At the DFT (r2SCAN) level, the (110) surface of NbCo3Al2 (space group P4/mmm) (7.8 Å film) shows a mean distance to the nearest neighbour of 2.457 Å, a distance between the film's outermost nuclei of 6.228 Å and a shortest distance between two atoms of 2.406 Å.
At the evGW@r2SCAN level, a substitutional selenium impurity at the oxygen site (Se_{O}) in barium zirconium tin oxide Ba2ZrSnO6 (space group Fm-3m) (1 in 24) shows a calculated widest gap near the Fermi level of 5.497 eV and a calculated gap between filled and empty levels of 5.497 eV. Experiment gives undoped BaZr0.5Sn0.5O3 (alloy, Pm-3m) a band gap of 4.2 eV (UV-vis diffuse reflectance at room temperature).
At the mBEEF level, PtNi3GeSi3 (space group R3) shows a density of states within about 0.4 eV of the Fermi level of 0.378 states/eV per atom.
At the DFT (r2SCAN) level, the (11-20) surface of Sr2FeAuO6 (space group R-3) (8.4 Å film) (remark: not the ground state) shows a density of states within about 0.2 eV of the Fermi level of 0.262 states/eV per atom, a spin polarisation near the Fermi level of 93.37 % and a largest spin moment on one atom of 2.808 μB.
At the DFT (r2SCAN) level, Mg2Hg3S4Se (space group I-4m2) shows a calculated band gap of 0.83 eV.
At the hybrid DFT (HSE06) level, BaNi2Al9 (space group P6/mmm) shows a density of states within about 0.4 eV of the Fermi level of 0.286 states/eV per atom.
According to vdW-DF-cx, Pt2SSe (space group P-4m2) has a calculated gap between filled and empty levels of 0.183 eV.
At the MS0 level, Mg substituting for Pd in Pd2B (space group Pnnm) (1 in 16) shows a density of states within about 0.4 eV of the Fermi level of 0.244 states/eV per atom.
At the DFT (r2SCAN) level, a substitutional copper impurity at the palladium site (Cu_{Pd}) in PdAgZn2 intermetallic (space group P4/mmm) (1 in 8) (remark: doubtful: it includes the strain energy of another functional's geometry) shows a substitution energy of 1.06 eV.
According to MS-PBEl, a (010) slab of AlCu intermetallic (space group P21/m) (6.0 Å film) has a work function of 4.59 eV.
According to DFT (r2SCAN), a substitutional ruthenium impurity at the germanium site (Ru_{Ge}) in Zr3GeO8 (space group I-42m) (1 in 4) has a substitution energy of 3.96 eV.
At the DFT (r2SCAN) level, a (100) slab of calcium platinum aluminum silicide CaPt2AlSi (space group P4/nmm) (12.4 Å film) shows a mean distance to the nearest neighbour of 2.556 Å, a distance between the film's outermost nuclei of 10.56 Å and a shortest distance between two atoms of 2.346 Å.